Simulation summary

compound & symmetry & case & functional & calculated energy band gap [eV] & measured \\
\hline
BaMgAsH & P4/nmm, #129 & (100) surface, 11.0 Å film & HSE06 hybrid DFT & 2.03 & - \\
Y3Sc2 & - & (001) film, about 8 Å thick ({11-21} on the underlying hexagonal axes), with La for the outermost Sc & HSE06 hybrid DFT & 0.00 & - \\
YCu2As2 & P-3m1, #164 & (11-20) surface, 6.0 Å film & HSE06 hybrid DFT & 0.00 & - \\
Ta3Nb2Fe & Cmmm & - & HSEsol & 0.00 & - \\
Ti6CN2 & P4_2/mnm, #136 & (001) surface, 4.6 Å film & HSE06 hybrid DFT & 0.00 & - \\
MgO2 (magnesium dioxide) & Pa-3, #205 & (110) surface, 6.8 Å film & mBEEF & 3.14 & MgO2 (Pa-3): optical gap = 4.41 eV (nanostructure, UV-Vis absorption) \\
MgY2Te4 & C2/m, #12 & (010) surface, 6.4 Å film & DFT (PBEsol) & 1.27 & - \\
Mo4BSi & P4/mcc, #124 & (110) surface, 8.1 Å film & HSE12s & 0.00 & - \\
MgScGa & Pnma, #62 & (001) surface, 16.6 Å film & DFT-LDA & 0.00 & - \\
Au2BrI & P4_2cm, #101 & 2D sheet, 4 layers & r2SCAN meta-GGA & 0.53 & - \\
AuCu3 & Pmmm, #47 & - & DFT (PBEsol) & 0.00 & AuCu3 (Fm-3m): band gap = 0 eV (a metal, no gap) \\
Li5NBr2 & Immm, #71 & (010) surface, 12.0 Å film & HISS & 2.50 & - \\
Nb3Rh7 & C2/m, #12 & (100) surface, 20.6 Å film & HSE06 hybrid DFT & 0.00 & - \\
InTeS & Cmcm, #63 & (100) surface, 7.8 Å film & HSE12s+SOC & 0.00 & - \\
Ga5P3As2 & Imm2, #44 & (100) surface, 3.9 Å film & HISS & 2.71 & bulk GaAs0.4P0.6 (alloy, F-43m): band gap = 2.1 eV (300 K) \\
Sc5Bi4Te & I4/m, #87 & (110) surface, 13.2 Å film & r2SCAN+SOC & 0.00 & - \\